Simulation summary

tetragonal AgO, -1.5% biaxial strain in the (100) plane
functional: PET-OMAD-S+D3(BJ) (machine-learned potential)
V/N: 12.6 Å³/atom
measured: unstrained AgO (I41/a): volume 13.31 Å³/atom (diffraction)

Ca4VMn2O10 [I4/mmm, no. 139]
functional: PBE+U
V/N: 11.6 Å³/atom